{"compound": "Mo2SeTe3", "system": "neutral Mo(Se) defect in a sheet, periodic cell with 36 atoms", "method": "HSE12", "remark": "doubtful", "workfunction [eV]": 4.46}
{"compound": "AgBSe2", "space_group": "P-1", "system": "sheet, 1 layer", "method": "HSE06+D3", "electron effective mass m* [m₀]": 0.57}
{"compound": "Ti3Ga2N", "space_group": "P4_132, no. 213", "method": "HSE06", "formation energy [eV per atom]": -0.99}
{"compound": "SnGe3Si10", "space_group": "R3m, no. 160", "system": "C(Si) defect (site 7 of 10), 1/30 substitution", "method": "PET-OMAD-S (machine-learned potential)", "energy of substitution [eV]": 1.42}
{"compound": "Co4AsP3S4", "space_group": "Cm, no. 8", "method": "PET-OMat-S (machine-learned potential)", "Hill-averaged shear modulus GH [GPa]": 99.51, "modulus of elasticity (Hill average) [GPa]": 241.8, "highest Γ-point phonon frequency of the simulation cell [cm-1]": 427.7, "ΔH_mix relative to CoPS (Pmn21) and CoAsS (Pmn21) [meV/atom]": 7.695, "VRH Poisson's ratio": 0.215, "polycrystalline longitudinal elastic wave velocity vl [km s⁻¹]": 7.208}
{"compound": "VW2Si6", "space_group": "C222, no. 21", "system": "(001) surface, 19.3 Å thick layer", "method": "LDA (VWN)", "density of states N(E) averaged over approximately EF ± 0.2 eV [states/eV per atom]": 0.415}
{"compound": "LaZnAl", "space_group": "P4/nmm", "method": "PBEsol", "density of states N(E) averaged over approximately EF ± 0.4 eV [states/eV per atom]": 0.838}
{"compound": "Au8In2SnPbSb4", "space_group": "Cmmm, no. 65", "method": "r²SCAN+SOC", "remark": "doubtful: it includes the strain energy of another functional's geometry", "ΔH_mix relative to Au4InSnSb2 (I4/mmm) and Au4InPbSb2 (I4/mmm) [meV/atom]": -2.324}
{"compound": "LuCoH3", "space_group": "Cmcm, no. 63", "system": "neutral V(H) defect (4-fold site), 30-atom supercell, referenced to the pure elements", "method": "r²SCAN+rVV10", "formation energy [eV]": 1.02}
{"compound": "rutile SnO2", "method": "HSE06", "calculated largest Eg near the Fermi energy [eV]": 2.930, "calculated E_LUMO − E_HOMO [eV]": 2.930, "experimental value": "band gap 3.6 eV (rutile, single crystal)"}
{"compound": "MgZrIrAl", "space_group": "F-43m, no. 216", "system": "(110) surface, 9.0 Å thick layer", "method": "vdW-DF3-opt1", "workfunction [eV]": 3.79}
{"compound": "GeSbTe3", "space_group": "R-3, no. 148", "system": "2D sheet, 1L nanosheet", "method": "HISS", "E_vac − E_CBM [eV]": 3.99}
{"compound": "Sr3Ir4Ga4", "space_group": "I-42m, no. 121", "system": "Si(Ga) defect, 1/12 substitution", "method": "r²SCAN", "energy of substitution [eV]": -0.68}
{"compound": "GaAlB2N4", "space_group": "P3m1", "method": "HISS", "calculated largest Eg near the Fermi energy [eV]": 5.344, "calculated E_LUMO − E_HOMO [eV]": 5.344}
{"compound": "Sr3Ag2", "space_group": "R-3, no. 148", "system": "neutral V(Ag) defect, periodic cell with 30 atoms", "method": "vdW-DF-C09", "density of states N(E) averaged over approximately EF ± 0.4 eV [states/eV per atom]": 0.695}
{"compound": "Ti2V2GaS8", "space_group": "Imm2, no. 44", "system": "(110) surface, 4.8 Å thick layer", "method": "HISS", "net spin moment [μ_B/atom]": 0.38}
{"compound": "NaMgSO4F", "space_group": "C2/c", "system": "neutral O vacancy (site 1 of 2), 32-atom cell", "method": "DD-PBE0", "calculated largest Eg near the Fermi energy [eV]": 9.063, "calculated E_LUMO − E_HOMO [eV]": 9.063}
{"compound": "Ba2CdZnO2S2", "space_group": "P3m1, no. 156", "method": "HSE06", "calculated smallest valence-to-conduction band gap at the same k-point [eV]": 3.196}
{"compound": "RhPd3Te6", "space_group": "R3, no. 146", "system": "Fe(Pd) defect (site 2 of 3), 1/12 substitution", "method": "vdW-DF2", "remark": "doubtful: it includes the strain energy of another functional's geometry", "energy of substitution [eV]": 0.84}
{"compound": "ZnMoN2", "space_group": "P63mc", "system": "(11-20) surface, 5.8 Å film", "method": "HSEsol", "calculated band gap [eV]": 0.50}
{"compound": "BaMnAs2O8", "space_group": "C2/m, no. 12", "system": "(100) surface, 12.1 Å thick layer", "method": "PBEsol", "remark": "not the ground state", "E_vac − E_CBM [eV]": 6.14}
{"compound": "Rh2PdSi2", "space_group": "P4/mbm", "system": "neutral Si-on-Rh antisite, 30-atom cell, from the pure elements", "method": "PBEsol", "formation energy [eV]": 2.79}
{"compound": "β-BiTaO4", "system": "Ce(Ta) defect (site 1 of 2), 1/4 substitution", "method": "r²SCAN-L", "calculated largest Eg near the Fermi energy [eV]": 1.180, "calculated E_LUMO − E_HOMO [eV]": 0.000, "experimental value": "undoped BiTaO4 (P-1): band gap 2.77 eV (powder, UV-visible diffuse reflectance)"}
{"compound": "WIr2Al", "space_group": "P4/mmm, no. 123", "system": "(110) surface, 6.0 Å thick layer", "method": "r²SCAN", "calculated band gap [eV]": 0.00}
{"compound": "MnFe5Ni4", "space_group": "Pmmm", "method": "PBEsol", "remark": "doubtful", "density of states N(E) averaged over approximately EF ± 0.4 eV [states/eV per atom]": 0.944, "spin polarisation near the Fermi level [%]": -12.56, "Hill-averaged shear modulus GH [GPa]": 114.5, "modulus of elasticity (Hill average) [GPa]": 289.9, "highest spin moment of any atom [μB]": 2.534, "VRH Poisson's ratio": 0.266}
{"compound": "SnSi6C", "space_group": "Cm, no. 8", "method": "PBEsol", "incompressibility [GPa]": 97}
{"compound": "Li4Hf3TiRh4Pb4", "space_group": "P-43m, no. 215", "method": "LAK", "onset of the high-absorption region (α ≥ 10/μm) [eV]": 1.585, "589 nm reflectivity [%]": 53.88, "refractive index at a wavelength of 589 nm": 5.496, "imaginary refractive index (589 nm)": 2.338, "refractive index at a wavelength of 193 nm": 1.051, "imaginary refractive index (193 nm)": 2.367}
{"compound": "PtIn5", "space_group": "I4/mcm, no. 140", "system": "(100) surface, 3.5 Å thick layer", "method": "HISS", "density of states N(E) averaged over approximately EF ± 0.2 eV [states/eV per atom]": 0.502}
{"compound": "MoPd2", "space_group": "Cmcm", "system": "(100) surface, 8.2 Å film", "method": "r²SCAN", "nearest-neighbor distance averaged over all atoms [angstrom]": 2.711, "film thickness measured between the outermost atomic centers [angstrom]": 6.842, "shortest interatomic distance [angstrom]": 2.698}
{"compound": "VIr2Zn", "space_group": "P4/mmm, no. 123", "system": "(110) surface, 7.9 Å thick layer", "method": "r²SCAN", "surface energy per unit area [J/m2]": 2.61}
{"compound": "Si2Se", "space_group": "Cmcm, no. 63", "system": "2D sheet, 1L nanosheet", "method": "rVV10", "formation energy [eV per atom]": -0.08}
{"compound": "Sr2CuGe2", "space_group": "C2/m, no. 12", "system": "(001) surface, 9.9 Å thick layer", "method": "vdW-DF3-opt2", "remark": "doubtful: it includes the strain energy of another functional's geometry", "surface energy per unit area [J/m2]": 0.88}